Within r2SCAN, Zn2BaGe2 (I4/mmm) is found to have a volume of 21.6 A^3/atom. Within r2SCAN+rVV10, Na3SbSe3 (P2_13) is found to have a volume of 25.4 A^3/atom. Y2O2S (yttrium oxide sulfide) (P6_3/mmc) was studied in r2SCAN, where its volume equals 16.5 A^3/atom. CaGe2 (calcium digermanide) (P6_3mc) was studied in r2SCAN, where its volume equals 23.4 A^3/atom. Within r2SCAN, TiFeNa2O4 (P2/m) is found to have a volume of 10.7 A^3/atom. Within r2SCAN+U, Al3Ni4Li3O10 (Pm) is found to have a volume of 8.6 A^3/atom. Within r2SCAN, ZnCuNaS2 (P3m1) is found to have a volume of 18.1 A^3/atom. BaMoO3 (P4/mmm) was studied in r2SCAN+U, where its volume equals 13.6 A^3/atom. Within r2SCAN+rVV10, Hg3O (P3_121) is found to have a volume of 20.0 A^3/atom. Within r2SCAN, TiTe (P63/mmc) is found to have a volume of 23.2 A^3/atom. Measurements on it find a volume of 20.34 Å³/atom (diffraction). Within r2SCAN, Gd6Ir2Al (Immm) is found to have a volume of 26.2 A^3/atom. Within r2SCAN+rVV10, YICl (P2_1/m) is found to have a volume of 32.6 A^3/atom. MoO2Cl2 (Fmm2) was studied in vdW-DF3-opt2, where its volume equals 20.7 A^3/atom. PtAgAsS2 (Cmc2_1) was studied in r2SCAN+rVV10, where its volume equals 19.1 A^3/atom. CsIO3 (caesium iodate) (Pmn2_1) was studied in r2SCAN, where its volume equals 20.6 A^3/atom. Experiment gives CsIO3 (R3m) a volume of 20.37 Å³/atom (296 K, diffraction). IrB (I41md) was studied in r2SCAN, where its volume equals 10.6 A^3/atom.